DFT results

* cubic PbSnCa6O2 (space group Fm-3m, cubic): LDA cell volume per atom 21.1 Å3/atom
* tetragonal SnSiO4 (space group P-42_1m, tetragonal): PBEsol cell volume per atom 9.9 Å3/atom
* monoclinic MoWCrO9 (space group P2/m, monoclinic): PBEsol cell volume per atom 14.2 Å3/atom
* rhombohedral InSe (space group R3m, rhombohedral): PET-OMat-S+D3(BJ) (machine-learned potential) cell volume per atom 29.3 Å3/atom
* trigonal ZnHgCdSe3 (space group P3m1, trigonal): PBEsol cell volume per atom 26.4 Å3/atom
* orthorhombic IrWO4 (space group Cmmm, orthorhombic): LDA cell volume per atom 10.8 Å3/atom
* gamma-CuI: GFN1-xTB (tight binding) cell volume per atom 29.7 Å3/atom; vs measured: volume 27.74 Å³/atom (diffraction)
* Janus PtSSe (space group P3m1, trigonal): LDA cell volume per atom 17.8 Å3/atom
* cubic Ga4CdMgO8 (space group F-43m, cubic): PBEsol cell volume per atom 11.0 Å3/atom
* In2TeSe (space group P3m1): rev-vdW-DF2 cell volume per atom 32.9 Å3/atom
* monoclinic HgCd5S3TeSe2 (space group Pm, monoclinic): PET-OMAD-S+D3(BJ) (machine-learned potential) cell volume per atom 26.5 Å3/atom
* monoclinic Co8As3P (space group Pm, monoclinic): PBEsol cell volume per atom 11.1 Å3/atom
* rhombohedral Sn2BiNaO6 (space group R3, rhombohedral): MACE-MPA-0 (machine-learned potential) cell volume per atom 13.4 Å3/atom
* hexagonal Fe2Mg9Ca (space group P6/mmm, hexagonal): PBEsol cell volume per atom 20.9 Å3/atom
* rhombohedral CuTa (space group R-3m, rhombohedral): PBE cell volume per atom 15.8 Å3/atom
* cubic SnS2 (space group Fd-3m, cubic): PET-OMat-S+D3(BJ) (machine-learned potential) cell volume per atom 23.0 Å3/atom